First-principles data

Cs<sub>2</sub>TlSbCl<sub>6</sub> (Fm-3m) / HSE06 / calculated band-gap energy 2.25 eV
LiSc2O3 (I41/amd) / r2SCAN / calculated band-gap energy 0.00 eV
Na<sub>2</sub>Ba<sub>2</sub>TeF<sub>4</sub> (Cmmm) / HSE06 / calculated band-gap energy 3.70 eV
Sr<sub>2</sub>OsN<sub>3</sub> (Imm2) / rev-vdW-DF2 / calculated band-gap energy 0.00 eV
ordered GaSe<sub>0.5</sub>S<sub>0.5</sub> (P6<sub>3</sub>mc) / HSE06 / calculated band-gap energy 2.05 eV
PbICl (Pnma) / an optimally tuned hybrid with spin-orbit coupling / calculated band-gap energy 3.27 eV
Sr<sub>3</sub>TeO<sub>4</sub>Br<sub>2</sub> (Amm2) / DD-r²SCANH with spin-orbit coupling / calculated band-gap energy 5.88 eV
CsCuMgS<sub>2</sub> (I-4m2) / HSE06 / calculated band-gap energy 3.23 eV
PtGeTe (Pca2<sub>1</sub>) / HSE06 / calculated band-gap energy 0.35 eV
Na2TiMoO6 (R-3) / HSE06 / calculated band-gap energy 4.65 eV
Sn2ClF3 (P213) / HSE06 / calculated band-gap energy 4.56 eV
K<sub>6</sub>AuTlSe<sub>3</sub> (P6<sub>3</sub>mc) / r²SCAN+rVV10 / calculated band-gap energy 0.99 eV
AlPS<sub>4</sub> (I222) / rev-vdW-DF2 / calculated band-gap energy 2.20 eV
ZnTeO3 (P21/c) / HSE06 / calculated band-gap energy 4.87 eV
NaInO<sub>2</sub> (Fd-3m), start: r²SCAN / GW (G0W0 from r²SCAN) / calculated band-gap energy 4.21 eV; vs lab value: NaInO2 (R-3m): optical gap 3.85 eV (from a Tauc plot, at an unstated temperature, by diffuse reflectance, on a powder)
Y<sub>2</sub>Tl<sub>3</sub>O<sub>2</sub> (P4/nmm) / r²SCAN+rVV10 / calculated band-gap energy 0.00 eV
CaCu4P2 (P42/mnm) / r2SCAN / calculated band-gap energy 0.00 eV
MgO (Fm-3m) / HSE06 / calculated band-gap energy 6.54 eV; vs lab value: band gap 7.7 eV (approximate)
YAc<sub>2</sub>ScO<sub>6</sub> (R3) / G0W0 with spin-orbit coupling / calculated band-gap energy 6.30 eV
BaP<sub>3</sub> (C2/m) / HSE06 / calculated band-gap energy 1.17 eV
SrCd<sub>2</sub>P<sub>2</sub> (P-3m1) / an optimally tuned hybrid with spin-orbit coupling / calculated band-gap energy 1.44 eV; vs lab value: band gap 1.29 eV (a direct gap, at 298 K, by photoluminescence, on a powder)
LiBC<sub>2</sub> (Cmcm) / HSE06 / calculated band-gap energy 1.14 eV
Cs<sub>2</sub>Ti<sub>2</sub>O<sub>5</sub> (R-3m) / r²SCAN+rVV10 / calculated band-gap energy 3.57 eV
Hg<sub>3</sub>TaOF<sub>5</sub> (P1) / r²SCAN+rVV10 / calculated band-gap energy 2.59 eV